Computed values

We ran vdW-DF-C09 on PbHgS₂ (Amm2, #38) (remark: without LO-TO splitting) and found that its ω_max(Γ) is 260 cm-1.
When AgSn₂P₃ (Cc, #9) is calculated with PET-OMat-S (machine-learned potential), the E_f is 0.00 eV/atom.
When Sc₃Te (Cmcm, #63) (in the Sc₃Se lattice) is calculated with r2SCAN meta-GGA, the mean density of states in a window of roughly ±0.2 eV centred on EF is 0.972 states/eV per atom.
When Ag2HfBr2Cl4 (C2/m) is calculated with r2SCAN+rVV10 (remark: doubtful), the electron effective mass is 0.98 m_0.
We ran DFT-LDA on RuPt₂Au (P4/mmm, #123) and found that its mean density of states in a window of roughly ±0.2 eV centred on EF is 1.125 states/eV per atom and its average Fermi velocity is 3.422 10⁵ m/s.
We ran optPBE-vdW on Rb2AgZrOF5 (I4mm) and found that its calculated E_gap is 2.79 eV.
When GaAs (P6₃/mmc, #194) is calculated with r2SCAN meta-GGA, the mean density of states in a window of roughly ±0.2 eV centred on EF is 0.387 states/eV per atom, the average Fermi velocity is 8.110 10⁵ m/s and the E − EZB is 454.8 meV atom⁻¹.
When ordered In₀.₅Ga₀.₅Al₂PBi₂ (Cm, #8) is calculated with optB86b-vdW (remark: doubtful: it includes the strain energy of another functional's geometry), the E_f is -0.06 eV/atom.
We ran DFT (PBEsol) on Zr4Ge2CN (P-3m1) (on the lattice of Zr4Sn2CN) and found that its ρph(300 K) in the ab plane is 37.33 μΩ·cm, its phonon-limited resistivity along the c axis at 300 K is 87.24 μΩ·cm, its λep is 0.848 and its average distance an electron travels between collisions at 300 K is 3.384 nm.
When ordered Sn₀.₁₂₅Si₀.₈₇₅ (Cm, #8) (-1.6% equibiaxial strain in (001)) is calculated with GFN1-xTB (tight binding), the strain energy is 5.265 meV atom⁻¹ and the mean biaxial stress (tension positive) is -2.324 GPa.
We ran HISS+SOC on Ba₂Ag (P3̄m1, #164) and found that its average volume per atom is 54.6 Å³ per atom.
We ran r2SCAN meta-GGA on WO₂ (Fm3̄m, #225) (at p = 15 GPa) and found that its average volume per atom is 9.5 Å³ per atom. Experimentally, WO2 (P21/c) at ambient pressure has a volume of 11.09 Å³/atom (diffraction).
We ran r2SCAN meta-GGA on Sr₃V₂O₈ (R3̄m, #166) and found that its cell parameter a is 5.609 angstrom, its c-axis length is 20.12 angstrom, its density is 4.478 g/cm^3 and its average nearest-neighbor distance is 1.883 angstrom. In experiments on it, a = 5.622, c = 20.115 Å (trigonal R-3m, 300 K, powder XRD).
We ran HISS on Nb₂Ru (P3̄m1, #164) (at p = 2 GPa) and found that its calculated E_gap is 0.00 eV.
When ordered GaAs₀.₆Sb₀.₄ (Imm2, #44) is calculated with HSE06 hybrid DFT, the calculated E_gap is 0.69 eV. Experimentally, GaAs0.6Sb0.4 (alloy, F-43m) has a band gap of 0.95 eV (298 K, E0 transition; flash-evaporated films and bulk samples, optical measurement).
When TiSiC₂ (R3m, #160) is calculated with PET-OMAD-S (machine-learned potential), the elastic stiffness constant C44 is 35.55 GPa and the Poisson's ratio (Hill) is 0.329.